First-principles data

Q: What does PBEsol+D3(BJ) give for GeMgN2 [No. 166] (-1.5% biaxial strain in the (10-10) plane)?
A: The computed smallest direct gap is 2.938 eV.
As measured, GeMgN2 (Pna21) has a band gap of 4.28 eV (film, optical transmittance).

Q: What does HSE06 hybrid DFT give for AgTeTl [No. 129]?
A: The computed smallest direct gap is 1.594 eV.

Task: estimate the AM05 result for Ba4SrO5 [I4/m].
Answer: computed smallest direct gap 2.102 eV

Q: What does GW (G0W0@r2SCAN) give for Na2YBiTe4 [P2/m] (-2% biaxial strain in the (100) plane)?
A: The computed smallest direct gap is 2.353 eV.